[DFT (r2SCAN)] NiSr₂Si₂ [#11]: bulk modulus = 47 GPa
[DFT (r2SCAN)] GaNbTiGe₃ [#5]: bulk modulus = 136 GPa
[DFT (r2SCAN)] Bi2GeTeO8 [C2]: bulk modulus = 132 GPa
[r2SCAN+rVV10] SiO₂ [#122]: bulk modulus = 27 GPa; vs measured: SiO2 (amorphous, silica glass): bulk modulus = 37 GPa
[r2SCAN+rVV10] Na₁₀H(CH₃)(CN₂)₄ [#2]: bulk modulus = 43 GPa
[DFT (r2SCAN)] Na2CeHgF8 [P4/nmm]: bulk modulus = 63 GPa
[DFT (r2SCAN)] GaBe₂GeSiN₅ [#20]: bulk modulus = 216 GPa
[DFT (r2SCAN)] V₄RbO₁₀ [#71]: bulk modulus = 36 GPa
[DFT (r2SCAN)] AlTi₅Sb₃ [#193]: bulk modulus = 121 GPa
[DFT (r2SCAN)] SnW₁₃V₃Sb [#107]: bulk modulus = 195 GPa
[r2SCAN+U] NiSrSi₂O₆ [#15]: bulk modulus = 128 GPa
[DFT (r2SCAN)] CaTi3VSiN3 [Cmcm]: bulk modulus = 126 GPa
[DFT (r2SCAN)] La3BiSe3 [P213]: bulk modulus = 57 GPa
[DFT (r2SCAN)] InAs3O9 [P-1]: bulk modulus = 18 GPa
[DFT (r2SCAN)] Ti2AgCd [P4mm]: bulk modulus = 106 GPa
[DFT (r2SCAN)] Ta₄ZnS₈ [#194]: bulk modulus = 79 GPa
[DFT (r2SCAN)] ScTiCN [P4/nmm]: bulk modulus = 232 GPa
[DFT (r2SCAN)] V₂Zn₃O₈ [#2]: bulk modulus = 77 GPa; vs measured: V2Zn3O8 (Cmce): bulk modulus = 115 GPa (powder, high-pressure XRD to 15 GPa)
[DFT (r2SCAN)] Hf₅Al₂N₃ [#166]: bulk modulus = 181 GPa
[r2SCAN+rVV10] Sr4GeTe2 [Cc]: bulk modulus = 34 GPa
[DFT (PBEsol)] Os₃Zr₃BP₂ [#189]: bulk modulus = 250 GPa
[DFT (PBEsol)] Hf₃TeSe [#107]: bulk modulus = 72 GPa
[DFT (r2SCAN)] Zn₄Co₁₀MgSi₅ [#87]: bulk modulus = 203 GPa
[DFT (r2SCAN)] Pd₂MnLi [#225]: bulk modulus = 112 GPa